Calculated properties

With PET-OMat-S (machine-learned potential), we obtain for a neutral S vacancy defect in a sheet of TiSSe (pure-element reservoirs, 36-atom supercell) a ΔEf of 1.66 eV. Calculations on the (0 1 0) surface of monoclinic Nb₂Se₃ [P2₁/m] (thickness t = 3.4 Å) with r2SCAN yield an electron affinity of 4.65 eV. With PET-MAD-S 1.6 (machine-learned potential), we obtain for η-AuSn4 [Ccce] an average volume per atom of 25.6 Å^3/atom. Measurements on AuSn4 (Aea2) find a volume of 24.84 Å³/atom (diffraction). With PBE, we obtain for Rb4FeSbCl12 [P4/mmm] a length of lattice vector a of 7.262 Å and a unit-cell parameter c of 10.62 Å.